Q: What does r²SCAN+D3(BJ) give for monoclinic CH7N7O4 [Pc] (ε_biax = +1.2% in the (001) plane)?
A: The length of lattice vector a is 3.429 Å, the cell length b is 7.368 Å, the lattice constant c is 13.62 Å, the ρ_calc is 1.754 g/cc, the mean nearest-neighbor separation is 1.116 Å and the d_min(H–first shell) is 1.008 Å.
As measured, CH7N7O4 (Pc) has a = 3.599 Å (single crystal, 293 K, single-crystal X-ray diffraction, on the paper's own axes).

Q: What does DFT (r2SCAN) give for orthorhombic ordered Hf2.5Zr0.5CP [Amm2] (ε_biax = -1.5% in the (100) plane)?
A: The length of lattice vector a is 8.684 Å, the cell length b is 3.368 Å, the lattice constant c is 10.72 Å, the ρ_calc is 11.33 g/cc, the mean nearest-neighbor separation is 2.335 Å and the d_min(C–first shell) is 2.250 Å.

Task: estimate the DFT (r2SCAN) result for Ni9AlSn2 [P4/mmm].
Answer: length of lattice vector a 3.657 Å, lattice constant c 10.80 Å, ρ_calc 9.118 g/cc and mean nearest-neighbor separation 2.529 Å

Q: What does DFT (r2SCAN) give for orthorhombic Sn2GaAu2 [Cmc2_1] (uniaxially strained by -1.2% along [010])?
A: The length of lattice vector a is 4.307 Å, the cell length b is 12.87 Å, the lattice constant c is 8.671 Å, the ρ_calc is 9.691 g/cc, the mean nearest-neighbor separation is 2.684 Å and the d_min(Ga–first shell) is 2.630 Å.

Task: estimate the hybrid DFT (HSE06) result for monoclinic BeAs2 [C2/c] (P = 4 GPa).
Answer: length of lattice vector a 10.49 Å, cell length b 10.49 Å, lattice constant c 8.229 Å, ρ_calc 4.917 g/cc, mean nearest-neighbor separation 2.191 Å and d_min(Be–first shell) 2.167 Å

Q: What does DFT (PBEsol) give for trigonal Sn2In2Ag5 [P-3m1] (P = 0.5 GPa)?
A: The length of lattice vector a is 4.696 Å, the lattice constant c is 9.473 Å, the ρ_calc is 9.238 g/cc, the mean nearest-neighbor separation is 2.852 Å and the average Ag-site bond length (6 nearest neighbors) is 2.901 Å.

Q: What does DFT (PBEsol) give for monoclinic Bi2PtPdO8 [P2/m] (ε_biax = +1% in the (100) plane)?
A: The length of lattice vector a is 4.697 Å, the cell length b is 6.736 Å, the lattice constant c is 4.892 Å, the ρ_calc is 9.093 g/cc, the mean nearest-neighbor separation is 2.030 Å and the d_min(O–first shell) is 1.965 Å.

Task: estimate the hybrid DFT (HSE06) result for Cd2Zn2Se3Te [C2].
Answer: length of lattice vector a 13.35 Å, cell length b 6.044 Å, lattice constant c 6.051 Å, ρ_calc 5.473 g/cc, mean nearest-neighbor separation 2.545 Å and interaxial angle β in the conventional cell 116.5 deg

Task: estimate the HSE06+D3 result for monoclinic B2S2O9 [C2] (ε_biax = +1.5% in the (001) plane).
Answer: length of lattice vector a 7.887 Å, cell length b 4.253 Å, lattice constant c 8.579 Å, ρ_calc 2.658 g/cc, mean nearest-neighbor separation 1.436 Å and d_min(O–first shell) 1.375 Å
Experiment gives B2S2O9 (C2) a = 7.76, b = 4.166, c = 8.613 Å (quoted from Logemann and Wickleder, on the paper's own axes).

Q: What does HSE06+D3 give for monoclinic ordered BBr1.5I1.5 [Pm] (P = 2 GPa)?
A: The length of lattice vector a is 6.422 Å, the cell length b is 6.724 Å, the lattice constant c is 6.570 Å, the ρ_calc is 4.305 g/cc, the mean nearest-neighbor separation is 1.968 Å and the d_min(I–first shell) is 2.095 Å.

Q: What does DFT (PBEsol) give for trigonal ordered Rb0.5K2.5As [P3m1]?
A: The length of lattice vector a is 5.780 Å, the lattice constant c is 10.34 Å, the ρ_calc is 2.392 g/cc and the mean nearest-neighbor separation is 3.375 Å.

Task: estimate the DFT (PBEsol) result for tetragonal Co8Fe2WNb [P-4m2].
Answer: length of lattice vector a 4.588 Å, lattice constant c 12.99 Å, ρ_calc 10.45 g/cc and mean nearest-neighbor separation 2.402 Å

Task: estimate the DFT (r2SCAN) result for orthorhombic MoZrSi [Pnma] (ε_biax = +1% in the (100) plane).
Answer: length of lattice vector a 6.930 Å, cell length b 3.561 Å, lattice constant c 8.301 Å, ρ_calc 6.980 g/cc, mean nearest-neighbor separation 2.610 Å and d_min(Zr–first shell) 2.751 Å

Q: What does HSE06+D3 give for monoclinic ordered GaTe0.25S0.75 [Pm]?
A: The length of lattice vector a is 6.414 Å, the cell length b is 3.726 Å, the lattice constant c is 8.463 Å, the ρ_calc is 4.263 g/cc, the mean nearest-neighbor separation is 2.379 Å and the interaxial angle β in the conventional cell is 104.5 deg.

Task: estimate the hybrid DFT (HSE06) result for tetragonal GeZrO3 [P4mm].
Answer: length of lattice vector a 4.013 Å, lattice constant c 4.348 Å, ρ_calc 5.025 g/cc and mean nearest-neighbor separation 2.046 Å

Task: estimate the DFT (r2SCAN) result for rhombohedral Ti4N3 [R-3m].
Answer: length of lattice vector a 2.996 Å, lattice constant c 28.95 Å, ρ_calc 5.167 g/cc and mean nearest-neighbor separation 2.101 Å

Q: What does hybrid DFT (HSE06) give for tetragonal TlAlAu2Ti2 [P-4m2]?
A: The length of lattice vector a is 4.372 Å, the lattice constant c is 6.208 Å, the ρ_calc is 10.09 g/cc and the mean nearest-neighbor separation is 2.658 Å.

Q: What does r²SCAN+rVV10 give for NbPt4SSe9 [P3m1]?
A: The length of lattice vector a is 3.673 Å, the lattice constant c is 27.85 Å, the ρ_calc is 8.248 g/cc and the mean nearest-neighbor separation is 2.517 Å.

Q: What does DFT (r2SCAN) give for tetragonal Al2Ga2NAs3 [P-4m2] (ε_biax = +2.25% in the (001) plane)?
A: The length of lattice vector a is 3.903 Å, the lattice constant c is 10.46 Å, the ρ_calc is 4.501 g/cc, the mean nearest-neighbor separation is 2.322 Å, the d_min(As–first shell) is 2.423 Å and the longest As bond length in the first coordination shell is 2.435 Å.

Task: estimate the DFT (PBEsol) result for tetragonal PdPtCo2 [P4/mmm] (uniaxially strained by -0.5% along [001]).
Answer: length of lattice vector a 2.649 Å, lattice constant c 14.56 Å, ρ_calc 13.63 g/cc, mean nearest-neighbor separation 2.608 Å, d_min(Co–first shell) 2.604 Å and longest Co bond length in the first coordination shell 2.649 Å

Q: What does DFT (r2SCAN) give for tetragonal mercury(II) telluride [P4_2/mnm]?
A: The length of lattice vector a is 8.045 Å, the lattice constant c is 4.655 Å, the ρ_calc is 7.236 g/cc, the mean nearest-neighbor separation is 2.815 Å and the closest interatomic contact involving mercury is 2.815 Å.
When HgTe (coloradoite, F-43m) is measured, the density is 8.09 g/cm³ (calculated from X-ray cell).

Q: What does DFT (PBEsol) give for monoclinic PbSn4Ge3Se2Te6 [Pm]?
A: The length of lattice vector a is 7.465 Å, the cell length b is 4.288 Å, the lattice constant c is 14.42 Å, the ρ_calc is 6.659 g/cc, the mean nearest-neighbor separation is 2.922 Å and the interaxial angle β in the conventional cell is 99.88 deg.

Task: estimate the DFT (PBEsol) result for monoclinic Ti3Se4 [C2/m] (P = 6 GPa).
Answer: length of lattice vector a 13.08 Å, cell length b 3.392 Å, lattice constant c 6.273 Å, ρ_calc 6.190 g/cc, mean nearest-neighbor separation 2.503 Å and d_min(Ti–first shell) 2.488 Å

Q: What does DFT (r2SCAN) give for monoclinic PtVGe [P2_1/m]?
A: The length of lattice vector a is 3.999 Å, the cell length b is 3.424 Å, the lattice constant c is 6.445 Å, the ρ_calc is 12.18 g/cc, the mean nearest-neighbor separation is 2.548 Å and the interaxial angle β in the conventional cell is 100.0 deg.